We ran GW (G0W0 from PBE) on MgTe (space group F-43m) and found that its theoretical energy gap is 3.58 eV. Experiment gives it a band gap of 3.6 eV. We ran r2SCAN meta-GGA on chalcopyrite AgAlTe₂ and found that its melting temperature Tm is 992.7 K. As measured, it has a melting point of 1000 K (chalcopyrite). When orthorhombic GeZrO₄ (space group Cmmm) is calculated with PW91, the lowest zone-centre optic mode frequency (negative when imaginary) is 104.7 cm⁻¹. We ran r2SCAN meta-GGA on orthorhombic SnGeO₄ (space group Cmmm) (+2.4% strain along the [010] axis, no transverse cell relaxation) and found that its lowest zone-centre optic mode frequency (negative when imaginary) is 139.7 cm⁻¹. We ran DFT-LDA on Mo4SSe7 (space group Pm) (-1.5% biaxial strain in the (001) plane) (remark: doubtful) and found that its electron effective mass is 0.51 mₑ. When triclinic LaBN₂ (space group P1̄) (under biaxial strain of +3% in the (010) plane, other dimensions fixed) is calculated with DFT (PBEsol), the electron effective mass is 1.60 mₑ. We ran HSE06 hybrid DFT on a two-dimensional structure of HfSnS₂Se₂ (+1.5% in-plane uniaxial strain perpendicular to the shortest lattice vector) and found that its theoretical energy gap is 0.18 eV. We ran DFT (PBEsol) on cubic CsTlI₃ (space group Pm3̄m) and found that its Debye characteristic temperature from elastic data is 108.8 K.